{"formula": "orthorhombic K₂MnO₃", "sg": "No. 63", "xc": "the RPA on the spins' coupling (on r2SCAN+U's orbitals)", "FM stabilisation energy in the random-phase approximation (RPA) [meV per magnetic atom]": -27}
{"formula": "monoclinic magnesium pyrovanadate (Mg₂V₂O₇)", "sg": "No. 15", "case": "start: HSE06", "xc": "G0W0 from HSE06", "minimum direct G0W0 band gap (HSE06 starting point) [eV]": 6.15, "minimum direct gap minus fundamental gap (G0W0 on HSE06) [eV]": 0.11}
{"formula": "FeCo2", "sg": "P4/mmm", "xc": "r2SCAN+DMFT at 600 K with a fixed double counting, paramagnetic", "theoretical paramagnetic-phase band gap from dynamical mean-field theory [eV]": 0.0, "largest equal-time local moment along one axis in DMFT [μ_B]": 2.60, "largest long-time local moment (z component, paramagnetic DMFT) [μ_B]": 2.29}
{"formula": "tetragonal Ba₃Sc₂O₇", "sg": "No. 139", "xc": "r2SCAN", "bulk elastic modulus [GPa]": 107}
{"formula": "spinel MnFe2O4", "sg": "Fd-3m", "xc": "spin-polarised G0W0 from HSE06 (with r2SCAN+U's spin-orbit coupling added)", "conduction band edge spin splitting (HSE06+G0W0 with SOC) [eV]": 2.06, "SOC-corrected G₀W₀ bandgap (HSE06 starting point) [eV]": 2.37, "HSE06+G0W0+SOC energy of the lowest empty d level relative to the conduction band minimum [eV]": 0.00}
{"formula": "CoAs2", "sg": "P21/c", "xc": "the RPA on a reaction (on r2SCAN's orbitals)", "reaction energy ΔE_RPA for decomposition releasing As(s) [eV per As atom]": 0.50}
{"formula": "monoclinic LiBeH₃", "sg": "No. 5", "xc": "r2SCAN", "weight fraction released as H₂ in the first step [%]": 5.31}
{"formula": "orthorhombic Ba₃Ag₄As₄", "sg": "No. 71", "xc": "r2SCAN", "average volume per atom [Å³/atom]": 24.9}
{"formula": "CeRu4Sb12", "sg": "Im-3", "xc": "r2SCAN", "bulk elastic modulus [GPa]": 103, "measured": "bulk modulus 96.6 GPa (filled skutterudite, single crystal, 4.2 K, ultrasonic phase comparison)"}
{"formula": "cubic BaHg", "sg": "No. 221", "xc": "the RPA on formation and cohesion (on r2SCAN's orbitals)", "remark": "from solid Hg", "RPA-calculated E_form [eV per atom]": -0.567}
{"formula": "orthorhombic Mn₃Ga₂Al", "sg": "No. 65", "xc": "r2SCAN", "net magnetization [μB per atom]": 0.00}
{"formula": "cubic Si₇C", "sg": "No. 215", "xc": "r2SCAN", "formation energy from the elements [eV per atom]": 0.19}
{"formula": "orthorhombic NbV₂O₆", "sg": "No. 38", "xc": "r2SCAN+U", "energy lowering from the most stable collinear to a spiral spin structure [meV per magnetic atom]": 0.0, "spin-spiral twist rate q [° per nm]": 0, "deviation from collinearity of the nearest mutually rotated spins in the spin spiral [°]": 0.00, "share of the cost of twisting the spins removed by exchange frustration [%]": 0.00}
{"formula": "Zr2CS MAX phase", "sg": "P63/mmc", "xc": "the RPA on formation and cohesion (on r2SCAN's orbitals)", "remark": "from hcp Zr", "RPA-calculated E_form [eV per atom]": -1.55}
{"formula": "orthorhombic Nb₃GaC", "sg": "No. 63", "xc": "r2SCAN", "net magnetization [μB per atom]": 0.00}
{"formula": "hexagonal CoZn₃", "sg": "No. 194", "case": "(0001) surface plane", "xc": "r2SCAN", "vacuum work function [eV]": 4.52}
{"formula": "Mn5O8", "sg": "C2/m", "xc": "PBE0", "net magnetization [μB per atom]": 0.00}
{"formula": "rhombohedral Mn₃SiC", "sg": "No. 166", "xc": "r2SCAN", "average volume per atom [Å³/atom]": 12.1}
{"formula": "half-Heusler TiPtGe", "sg": "No. 216", "case": "temperature: 300, doping: 20", "xc": "r2SCAN", "Fermi surface complexity factor at 300 K for an electron concentration of 10²⁰ cm⁻³": 3.1, "n-type PF_best/PF_worst at 300 K and the optimal doping for the best axis": 1.0, "p-type Fermi surface complexity factor N_v*K* at 10²⁰ cm⁻³ and 300 K": 2.1, "best-to-worst-axis S²σ ratio at 300 K, at the hole concentration that maximizes the best-axis S²σ": 1.0}
{"formula": "triclinic Fe₅(PO₄)₄", "sg": "No. 2", "xc": "r2SCAN+U", "theoretical density [g cm⁻³]": 3.59, "decomposition energy ΔE_d (compound minus competing phases) [meV/atom]": 20}
{"formula": "beta-KSiH3", "sg": "Pnma", "xc": "HSE06", "theoretical band-gap energy [eV]": 3.14}
{"formula": "Sr2CrTaO6", "sg": "Fm-3m", "xc": "r2SCAN+U", "average volume per atom [Å³/atom]": 12.3}
{"formula": "K4P2O6·4H2O", "sg": "Cc", "case": "(11-1) surface", "xc": "r2SCAN+rVV10", "surface energy per unit area [J m-2]": 0.44}
{"formula": "MnAl2Te4", "sg": "I-42m", "xc": "the RPA on the spins' coupling (on r2SCAN+U's orbitals)", "remark": "too small to rank the orders", "FM stabilisation energy in the random-phase approximation (RPA) [meV per magnetic atom]": -2}
{"formula": "rhombohedral tricalcium tellurate (Ca₃TeO₆)", "sg": "No. 148", "xc": "r2SCAN", "formation energy from the elements [eV per atom]": -2.62}
{"formula": "orthorhombic Mg₂(BO₃)F", "sg": "No. 62", "xc": "r2SCAN+rVV10", "bulk elastic modulus [GPa]": 135}
{"formula": "triclinic Bi₂S₆O₂₁", "sg": "No. 2", "xc": "r2SCAN+rVV10", "shear modulus of elasticity [GPa]": 20, "elastic modulus (E) [GPa]": 52}
{"formula": "HgTe", "sg": "F-43m", "xc": "r2SCAN+rVV10", "theoretical density [g cm⁻³]": 7.84, "decomposition energy ΔE_d (compound minus competing phases) [meV/atom]": -157, "atomisation energy per atom [eV per atom]": 1.78, "density of states at the Fermi level [per eV per atom]": 0.00, "measured": "density 8.17 g/cm³, cohesive energy 1.65 eV per atom"}
{"formula": "rhombohedral Ca₃Bi₂Te₆", "sg": "No. 166", "xc": "r2SCAN+U", "net magnetization [μB per atom]": 0.00}
{"formula": "tetragonal Ta₂Mo₃", "sg": "No. 139", "xc": "r2SCAN", "theoretical density [g cm⁻³]": 13.13, "decomposition energy ΔE_d (compound minus competing phases) [meV/atom]": -4, "atomisation energy per atom [eV per atom]": 6.76, "density of states at the Fermi level [per eV per atom]": 0.55}
{"formula": "Sr2Pd4Zn5", "sg": "Fmmm", "xc": "r2SCAN", "bulk elastic modulus [GPa]": 77}
{"formula": "triclinic CuFe₂V₃O₁₂", "sg": "No. 2", "xc": "r2SCAN+U", "theoretical band-gap energy [eV]": 0.83}